{"formula": "Ge2SeS3", "sg": "P1", "xc": "PBEsol", "mean interatomic distance between sulfur and its 2 nearest neighbouring atoms [angstrom]": 2.235}
{"formula": "chalcopyrite MgSiN2", "case": "V_{Mg}× center, 32-atom host supercell", "xc": "PBE", "net spin magnetization integrated over the cell [μB]": 2, "maximum local spin moment [μB]": 0.455}
{"formula": "NiIr(110) surface", "sg": "P4/mmm", "case": "thickness t = 11.3 Å", "xc": "PBE", "mean nearest-neighbour distance [angstrom]": 2.563, "separation of the film's two opposite outermost atomic planes [angstrom]": 9.308, "minimum atomic pair distance r_min [angstrom]": 2.541}
{"formula": "In3Ga9TeSe2S9", "sg": "P31m", "xc": "PBE+D3(BJ)", "directionally averaged hole effective mass (harmonic mean) [m_e]": 0.351, "ΔE_mix vs. P3m1 InGa3SeS3 and P3m1 InGa3TeS3 [meV atom⁻¹]": -2.846}
{"formula": "MgO", "case": "thin (001)-oriented layer, thickness of about 8 Å, with substitution of the outermost Mg by Zn", "xc": "LDA", "mean nearest-neighbour distance [angstrom]": 2.081, "geometric thickness (center to center of the outermost atoms) [angstrom]": 6.329, "minimum distance d_min from a substitution site to any atom in the rest of the slab [angstrom]": 2.081}
{"formula": "Cd2SbPS6", "sg": "Cm", "xc": "PET-MAD-S 1.6+D3(BJ) (machine-learned potential)", "remark": "without LO-TO splitting", "highest phonon wavenumber at q = 0 (without LO–TO splitting) [cm⁻¹]": 527}
{"formula": "trirutile MgSb2O6(100) surface", "case": "thickness t = 7.1 Å", "xc": "LDA", "remark": "doubtful: it includes the strain energy of another functional's geometry", "surface formation energy [J/m2]": 1.61}
{"formula": "PbSnSSe", "sg": "R3m", "xc": "WC", "cell volume per atom [Å^3/atom]": 26.6}
{"formula": "HfZr3O8", "sg": "I-42m", "case": "neutral O interstitial, 24-atom cell", "xc": "PBEsol", "largest displacement of a host atom [angstrom]": 0.895}
{"formula": "W5Mo2", "sg": "I4/mmm", "xc": "TPSS", "density of states within about 0.4 eV of the Fermi energy [states/eV per atom]": 0.510}
{"formula": "B2 MgRh", "xc": "LDA", "⟨vF⟩ [10⁵ m/s]": 5.570}
{"formula": "cristobalite-type BPO4", "xc": "LDA", "calculated maximum bandgap in the neighbourhood of the Fermi energy [eV]": 7.393, "calculated E_LUMO − E_HOMO [eV]": 7.393}
{"formula": "rock-salt CsCl", "xc": "PBE", "remark": "doubtful: it includes the strain energy of another functional's geometry", "ΔEf [eV/atom]": -1.99, "measured": "CsCl (Pm-3m): formation enthalpy = -443.1 kJ/mol (298.15 K, evaluated thermochemical data)"}
{"formula": "Al2PO5", "sg": "P-1", "xc": "revPBE+D3(BJ)", "remark": "doubtful", "directionally averaged hole effective mass (harmonic mean) [m_e]": 4.483}
{"formula": "ThOS", "sg": "P4/nmm", "xc": "r2SCAN+D3(BJ)-ATM", "calculated maximum bandgap in the neighbourhood of the Fermi energy [eV]": 1.499, "calculated E_LUMO − E_HOMO [eV]": 1.499, "measured": "band gap = 2.22 eV (single crystal, single-crystal optical absorption)"}
{"formula": "B2 CoAl(110) surface", "case": "thickness t = 7.9 Å", "xc": "PBE", "remark": "doubtful: it includes the strain energy of another functional's geometry", "surface formation energy [J/m2]": 2.11}
{"formula": "rock-salt HfC", "sg": "Fm-3m", "case": "(110) surface, 8.1 Å film", "xc": "LDA", "remark": "doubtful", "total density of states (TDOS) at EF [states/eV per atom]": 0.423}
{"formula": "zinc-blende GaP", "xc": "GFN1-xTB (tight binding)", "cell volume per atom [Å^3/atom]": 22.5, "measured": "volume = 20.24 Å³/atom (diffraction)"}
{"formula": "chi-WCo3(0001) surface", "case": "thickness t = 8.2 Å", "xc": "AM05", "density of states within about 0.2 eV of the Fermi energy [states/eV per atom]": 1.052, "DOS spin polarization near EF [%]": -50.61, "maximum local spin moment [μB]": 0.629}
{"formula": "NaNCO(11-20) surface", "sg": "R3m", "case": "thickness t = 3.5 Å", "xc": "LAK", "remark": "doubtful: it includes the strain energy of another functional's geometry", "surface formation energy [J/m2]": 0.30}
{"formula": "ordered Si1.5Sn0.5C", "sg": "P3m1", "xc": "PBE", "lowest zone-centre optic mode frequency (negative when imaginary) [cm⁻¹]": 81.26}
{"formula": "PdAuSn8(010) surface", "sg": "C222", "case": "thickness t = 11.6 Å", "xc": "PBE", "remark": "doubtful", "density of states within about 0.2 eV of the Fermi energy [states/eV per atom]": 0.448}
{"formula": "Si2CGe", "sg": "R3m", "case": "neutral F interstitial, 28-atom cell, from the pure elements", "xc": "LDA", "E_form [eV]": -4.20}
{"formula": "ordered CdS0.5Te0.5", "sg": "Pmn2_1", "xc": "WC", "ΔEf [eV/atom]": -0.48}
{"formula": "FeCuCo2Mn2Ni2", "sg": "P4mm", "xc": "PBEsol", "remark": "doubtful: it includes the strain energy of another functional's geometry", "ΔE_mix vs. P4mm FeCoMnNi and P4mm CuCoMnNi [meV atom⁻¹]": -2.983}
{"formula": "ThB6", "sg": "Pm-3m", "case": "Hf substituting for Th, 1 in 4", "xc": "r²SCAN", "remark": "doubtful", "energy of substitution [eV]": 3.19}
{"formula": "Ta2O5(010) surface", "sg": "Cmmm", "case": "thickness t = 19.5 Å", "xc": "PBE", "E_vac − E_CBM [eV]": 4.73, "measured": "Ta2O5 (phase not stated): electron affinity = 3.3 eV"}
{"formula": "TaNbVN3", "sg": "P3m1", "case": "Vac_{N}× center (next to 3 Nb and 3 V), 24 atoms per supercell, pure elements as reference", "xc": "PBE", "E_form [eV]": 3.99}
{"formula": "Hf2TiSnS8", "sg": "Cm", "xc": "vdW-DF-cx", "remark": "doubtful: it includes the strain energy of another functional's geometry", "ΔEf [eV/atom]": -1.38}
{"formula": "MoSSe", "sg": "P6_3mc", "case": "ultrathin sheet, number of layers: 3", "xc": "PBE0@PBE", "remark": "doubtful", "ionization potential (IP) [eV]": 4.37}
{"formula": "YScGaN3", "sg": "P3m1", "case": "Ge substituting for N (next to 3 Ga and 3 Sc), 1 in 12", "xc": "PBE+D2", "remark": "doubtful", "net spin magnetization integrated over the cell [μB]": 0.061, "maximum local spin moment [μB]": 0.007}
{"formula": "ordered Ga0.8Al0.2As(100) surface", "sg": "Imm2", "case": "thickness t = 4.0 Å", "xc": "PBEsol", "mean nearest-neighbour distance [angstrom]": 2.407, "separation of the film's two opposite outermost atomic planes [angstrom]": 2.529, "minimum atomic pair distance r_min [angstrom]": 2.406}